Simulation summary

According to GGA-PBEsol, Ti2TaMo3 in P3m1 has a bulk modulus of 205 GPa.
At the GGA-PBEsol level, CaAl2S4 in Cccm shows a bulk modulus of 44 GPa.
At the PET-OMAD-S (machine-learned potential) level, tetragonal Ag2AlGaS4 in I-4 shows a bulk modulus of 70 GPa.
According to GGA-PBEsol, NaMgHgSb in F-43m has a bulk modulus of 41 GPa.
At the BEEF-vdW level, hexagonal YNiRh in P-6m2 shows a bulk modulus of 109 GPa.
According to r2SCAN meta-GGA, tetragonal MgCoNi2C in P4/mmm has a bulk modulus of 198 GPa.
At the PET-OMAD-S (machine-learned potential) level, Al3BPAsSb2 in Amm2 (remark: doubtful: the cell is unstable against strain in DFT) shows a bulk modulus of 66 GPa.
According to rigid-ion Morse (force field), orthorhombic Mg2GeO4 in Cmc2_1 has a bulk modulus of 174 GPa. In experiments on Mg2GeO4 (Pnma), the bulk modulus is 124.6 GPa (powder, synchrotron XRD in a diamond-anvil cell).
At the r2SCAN meta-GGA level, monoclinic Ca2CrSbO6 in C2/m shows a bulk modulus of 178 GPa.
At the PET-OMat-S+D3(BJ) (machine-learned potential) level, monoclinic Ba2MnH7 in Cm shows a bulk modulus of 39 GPa.
At the optPBE-vdW level, tetragonal AgZn2AlTe4 in I-42m shows a bulk modulus of 42 GPa.
According to PET-OMat-S (machine-learned potential), monoclinic Ta5Au in C2/m has a bulk modulus of 195 GPa.
At the GGA-PBEsol level, rhombohedral ScZnAsO in R-3m shows a bulk modulus of 102 GPa.
At the EAM (force field) level, orthorhombic WMo2Pt in Ama2 shows a bulk modulus of 290 GPa.
At the GGA-PBEsol level, monoclinic Ca3S2BrCl in Cm shows a bulk modulus of 32 GPa.
According to GGA-PBEsol, Ba3La4O9 in R3 has a bulk modulus of 96 GPa.
At the GGA-PBEsol level, tetragonal B2PN in I-42d shows a bulk modulus of 243 GPa.
According to PET-MAD-S 1.6 (machine-learned potential), rhombohedral Ag2SrSnCl6 in R3 has a bulk modulus of 30 GPa.
According to GGA-PBEsol, monoclinic Pb5ZnSe6 in C2/m has a bulk modulus of 52 GPa.
At the rigid-ion Morse (force field) level, rhombohedral Sc2ZnSnO6 in R3 shows a bulk modulus of 174 GPa.
At the PET-OMat-S (machine-learned potential) level, Zr2VGa3 in R-3m shows a bulk modulus of 110 GPa.
According to GGA-PBEsol, TaRuCoAl in P4mm has a bulk modulus of 224 GPa.
At the GGA-PBEsol level, hexagonal CaCo3SnGe in P-6m2 shows a bulk modulus of 125 GPa.
At the PET-OMAD-S+D3(BJ) (machine-learned potential) level, triclinic In2P2S2Te3Se3 in P1 (remark: doubtful: it relaxed to a cell whose proportions differ from the given one's by over 8%) shows a bulk modulus of 28 GPa.